Computed values

Compound; Space group; System; Functional; Theoretical lowest direct band-gap energy E_dir [eV]; experiment
monoclinic AuGeTaO5; C2/c; lattice parameters set to AgGeTaO5 values; r2SCAN; 1.401; -
zinc-blende ZnS; F-43m; -2% uniaxial strain along [001]; HISS; 3.878; unstrained ZnS (zincblende, F-43m): band gap = 3.7 eV (300 K)
orthorhombic ordered In0.2Ga0.8N; Imm2; lattice parameters set to InAl4N5 values; PBEsol; 1.303; In0.2Ga0.8N (alloy, P63mc): band gap = 2.66 eV (film, 45 nm, band-edge photoluminescence peak)
trigonal Hf2SiN4; P-3m1; -; HSE06; 0.314; -